Simulation summary

When SrLa<sub>2</sub>Te<sub>4</sub> (No. 122) is calculated with HSE06, the calculated E<sub>gap</sub> is 1.93 eV.
We ran HSE06 on kesterite-type Ag<sub>2</sub>ZnGeSe<sub>4</sub> and found that its calculated E<sub>gap</sub> is 1.26 eV.
We ran HSEsol on ordered Mg<sub>0.125</sub>Cd<sub>0.875</sub>O (No. 8) and found that its calculated E<sub>gap</sub> is 1.35 eV.
We ran HSE06 on spinel MgRh2O4 (Fd-3m) and found that its calculated E<sub>gap</sub> is 3.12 eV.
We ran an optimally tuned hybrid on BeAl<sub>2</sub>SiN<sub>4</sub> (No. 121) and found that its calculated E<sub>gap</sub> is 5.54 eV.
We ran HSE06 on La<sub>4</sub>OsSi<sub>5</sub>O<sub>18</sub> (No. 1) and found that its calculated E<sub>gap</sub> is 2.73 eV.
When Cu<sub>2</sub>MgSiSe<sub>2</sub>S<sub>2</sub> (No. 5) is calculated with HSE06, the calculated E<sub>gap</sub> is 2.48 eV.
We ran HSE06 on NaCaAsO4 (Cmcm) and found that its calculated E<sub>gap</sub> is 5.50 eV.
When NaCl-type lutetium monobismuthide is calculated with r²SCANh, the calculated E<sub>gap</sub> is 0.00 eV. As measured, LuBi (Fm-3m) has a band gap of 0 eV (metallic, no gap).
We ran r²SCANh on La24In7GaO48 (Cm) and found that its calculated E<sub>gap</sub> is 4.21 eV.
We ran HSE06 on delafossite copper scandium oxide (No. 166) and found that its calculated E<sub>gap</sub> is 3.60 eV. In experiments on it, the optical gap is 3.88 eV (3-layer polytype, powder, UV-vis absorption spectra).
We ran r2SCAN on YDS (No. 14) and found that its calculated E<sub>gap</sub> is 5.94 eV.
When ZnNiF<sub>6</sub> (No. 148) is calculated with HSE06, the calculated E<sub>gap</sub> is 3.68 eV.
We ran r2SCAN on Pd<sub>72</sub>AuSi<sub>23</sub> (No. 1) and found that its calculated E<sub>gap</sub> is 0.00 eV.
When calcium gallium sulfide (No. 66) is calculated with HSE06, the calculated E<sub>gap</sub> is 3.78 eV. Experimentally, CaGa2S4 (orthorhombic, Fddd) has a band gap of 4.2 eV.
We ran HSE06 on Cs<sub>12</sub>Ir<sub>3</sub>MoF<sub>28</sub> (No. 71) and found that its calculated E<sub>gap</sub> is 0.41 eV.
We ran HSE06 on SiSeS (No. 14) and found that its calculated E<sub>gap</sub> is 3.74 eV.
We ran r2SCAN on BaRhIn2 (Cmcm) and found that its calculated E<sub>gap</sub> is 0.00 eV.
When SrLa<sub>4</sub>Si<sub>3</sub>O<sub>13</sub> (No. 147) is calculated with HSE06, the calculated E<sub>gap</sub> is 6.47 eV.
We ran DD-r²SCANH with spin-orbit coupling on Zn<sub>2</sub>PN<sub>3</sub> (No. 36) and found that its calculated E<sub>gap</sub> is 4.82 eV. In experiments on Zn2PN3 (Cmc21), the band gap is 4.2 eV (powder, N K-edge X-ray emission and absorption spectroscopy).
We ran r2SCAN on ordered Ba<sub>0.5</sub>Sr<sub>0.5</sub>ZrO<sub>3</sub> (No. 65) and found that its calculated E<sub>gap</sub> is 3.72 eV.
When Cs<sub>2</sub>Sn<sub>2</sub>O<sub>3</sub> (No. 199) is calculated with HSE06, the calculated E<sub>gap</sub> is 2.21 eV.
We ran HSE06 with spin-orbit coupling on Ti<sub>2</sub>GeO<sub>6</sub> (No. 72) and found that its calculated E<sub>gap</sub> is 5.67 eV.
When delafossite LaCuO2 (R-3m) is calculated with HSE06, the calculated E<sub>gap</sub> is 3.91 eV.